DFT results

1. monoclinic Li3Se2TaTe2 (Cc): GGA-PBEsol (remark: doubtful) harmonic mean of the directional hole effective masses 1.196 m_0
2. orthorhombic Al3AsP2 (Imm2): AM05 E_form -0.5 eV per atom
3. NaBiO2 (P63/mmc): r²SCAN (remark: doubtful: it includes the strain energy of another functional's geometry) E_form -1.2 eV per atom
4. cubic MnO4Ti2 (Fd-3m), +3% uniaxial strain along [001]: GGA-PBEsol magnetic moment per atom 0.5 μB/atom
5. monoclinic NbPtTe4 (P2/m): GGA-PBE (remark: doubtful: it includes the strain energy of another functional's geometry) E_form -0.2 eV per atom
6. trigonal MoSnTe4 (P3m1): vdW-DF-C09 E_form 0.0 eV per atom
7. B2 AuTi: GGA-PBE B_0 134 GPa
8. MgCdSn2O6 (R3), at 16 GPa: MS2 harmonic mean of the directional hole effective masses 2.155 m_0
9. orthorhombic AuLiS2 (Pnnm): LDA softest optical mode frequency at q = 0 (negative if unstable) 12.46 cm-1
10. trigonal ordered HgS0.5Te0.5 (P3m1), +1% biaxial strain in the (0001) plane: r²SCAN E(ε) − E(0) 1.407 meV atom⁻¹, mean in-plane normal stress in the tension-positive convention 0.744 GPa
11. Y2TaNbO8 (P2), +1.5% uniaxial strain along [010]: GGA-PBE CBM effective mass 3.44 m_0
12. orthorhombic AlN3Sc2 (Immm): WC calculated electronic band gap 0.4 eV
13. monoclinic Hg2Te3Zn (C2): PBE+D3 (remark: doubtful: it includes the strain energy of another functional's geometry) E_form -0.2 eV per atom
14. orthorhombic ordered Hf0.25Ti0.75Se2 (Cmmm), on the lattice of HfZr3Se8: GGA-PBEsol ⟨d_NN⟩ 2.706 angstrom, mean distance between the titanium site and the 8 closest atoms 2.804 angstrom
15. monoclinic AlGaO3 (Cm): vdW-DF-C09 CBM effective mass 0.30 m_0
16. Heusler MnPd2Ge (Fm-3m), +1.5% biaxial strain in the (001) plane: CHGNet 0.3.0 (machine-learned potential) E(ε) − E(0) -2.019 meV atom⁻¹, mean in-plane normal stress in the tension-positive convention -0.962 GPa
17. orthorhombic titanium dioxide (Pnma), +2.25% shear strain between [100] and [001]: GFN1-xTB (tight binding) (remark: doubtful: it relaxed to a cell whose proportions differ from the given one's by over 8%) softest optical mode frequency at q = 0 (negative if unstable) 17.30 cm-1
18. ZnSbS (Pnma): r²SCAN E_form -0.4 eV per atom
19. WNiSi2 (P4/mmm): GGA-PBEsol density of states within about 0.2 eV of the Fermi energy 0.461 states/eV per atom, mean magnitude of the group velocity on the Fermi surface 4.835 10⁵ m/s
20. rhombohedral In3N7Sc4 (R-3m), R-3m order with 29% unlike pairs: LDA calculated electronic band gap 0.9 eV
21. rhombohedral Al5CuNi (R3m): EAM (force field) volume 15 Å³/atom
22. tetragonal MgPbSSe (P4/mmm): GGA-PBEsol softest optical mode frequency at q = 0 (negative if unstable) -116.1 cm-1
23. cadmium telluride, -2.4% uniaxial strain along [110]: PBE0 calculated electronic band gap 1.9 eV [observed: CdTe (F-43m): band gap 1.4 eV (p-type electrode)]
24. monoclinic CuZr (Cm): revPBE density of states within about 0.2 eV of the Fermi energy 0.980 states/eV per atom
25. orthorhombic Cd3HgS2Se2 (Pmm2), -1.5% biaxial strain in the (100) plane: B3LYP calculated smallest valence-to-conduction band gap at the same k-point 1.576 eV
26. marcasite-type ruthenium diphosphide (Pnnm), +3% biaxial strain in the (100) plane: GGA-PBEsol cell parameter a 5.006 angstrom, lattice parameter b 6.045 angstrom, c 2.947 angstrom, mass density 6.071 g cm⁻³, ⟨d_NN⟩ 2.293 angstrom, d_min(Ru–first shell) 2.377 angstrom [observed: RuP2 (Pnnm): a = 5.117, b = 5.891, c = 2.871 Å (diffraction, on the paper's own axes); unstrained RuP2 (loellingite, Pnnm): density 6.26 g/cm³ (298 K)]
27. orthorhombic ordered PbS0.75Se0.25 (Cmmm), +1.5% biaxial strain in the (001) plane: HSE calculated electronic band gap 0.8 eV
28. hexagonal GeMn3 (P63/mmc): revTPSS (remark: doubtful: it includes the strain energy of another functional's geometry) E_form -0.2 eV per atom
29. zinc-blende GaN (F-43m), +2.25% uniaxial strain along [001], other dimensions held: GGA-PBE softest optical mode frequency at q = 0 (negative if unstable) 494.2 cm-1, average high-frequency dielectric constant 6.337, static refractive index n(0) averaged over directions 2.517 [observed: unstrained GaN (zinc blende, F-43m): electronic permittivity 5.35 (single crystal, 300 K), refractive index 2.3 (infrared)]
30. trigonal HfOTe (P3m1): rev-vdW-DF2 E_form -2.0 eV per atom
31. trigonal Bi2GeSb2Te7 (P-3m1), -1.5% uniaxial strain along [11-20]: rev-vdW-DF2 cell parameter a 4.341 angstrom, c 23.91 angstrom, mass density 6.988 g cm⁻³, ⟨d_NN⟩ 3.050 angstrom, d_min(Te–first shell) 2.999 angstrom, maximum first-shell bond length around tellurium 3.253 angstrom
32. monoclinic ordered Cd0.75Zn0.25Se (Cm): MACE-MPA-0 (machine-learned potential) B_0 43 GPa